FeSi-type CoSi (+2.4% biaxial strain in the (111) plane, other dimensions held) was studied in PET-OMat-S+D3(BJ) (machine-learned potential) (remark: without LO-TO splitting), where its highest zone-center phonon equals 427 cm-1. Measurements on unstrained CoSi (B20 cubic, P213) find a highest zone-centre phonon of 423.4 cm⁻¹ (single crystal, 40 K, inelastic neutron scattering).
ordered MoS0.5Se1.5 (P-6m2) (-1.5% biaxial strain in the (0001) plane, other dimensions held) was studied in PBE+D3(BJ), where its calculated smallest direct gap equals 1.104 eV.
ordered Sn0.5Ge0.5Te (Cm) (-1% biaxial strain in the (100) plane) was studied in DFT (PBEsol), where its energy relative to the unstrained cell equals 1.814 meV/atom and its mean in-plane stress, positive in tension equals -0.809 GPa.
Within DFT (PBEsol), LiOsO3 (R-3c) (+1.5% biaxial strain in the (0001) plane) is found to have a density of states within about 0.2 eV of the Fermi level of 0.522 states/eV per atom, an energy relative to the unstrained cell of 3.713 meV/atom and a mean in-plane stress, positive in tension of 4.184 GPa.
Within TPSS, calcite-type GaBO3 (R-3c) is found to have a calculated band gap of 4.35 eV.
Within SevenNet-0 (machine-learned potential), ordered Sn1.5Si1.5N4 (C2) is found to have a shear modulus (Hill average) of 64.79 GPa, a Young's modulus (Hill average) of 170.4 GPa, a Poisson's ratio (Hill average) of 0.315, a Vickers hardness (empirical estimate) of 9.784 GPa, a longitudinal speed of sound in a polycrystal of 6.765 km/s and a transverse speed of sound in a polycrystal of 3.517 km/s.
Within BLYP, fluorite-type SrF2 is found to have a calculated band gap of 6.60 eV.
GeAs2S2Te2 (Imm2) (at 1 GPa) was studied in DFT (r2SCAN), where its calculated band gap equals 0.00 eV.
Ca2TiPbO6 (Fm-3m) was studied in r2SCAN0, where its calculated smallest direct gap equals 4.552 eV.
Within DFT (PBE), ordered ZnS0.5Se0.5 (P3m1) is found to have a formation energy of -0.74 eV/atom.
Within DFT (PBE), Ti2WNiSi4 (Pm) (+2.4% biaxial strain in the (001) plane, other dimensions held) is found to have a density of states within about 0.2 eV of the Fermi level of 0.524 states/eV per atom.
K2CuNbO4 (P-6m2) was studied in MACE-MPA-0 (machine-learned potential), where its lowest optical phonon at the zone centre (negative if imaginary) equals -87.45 cm⁻¹.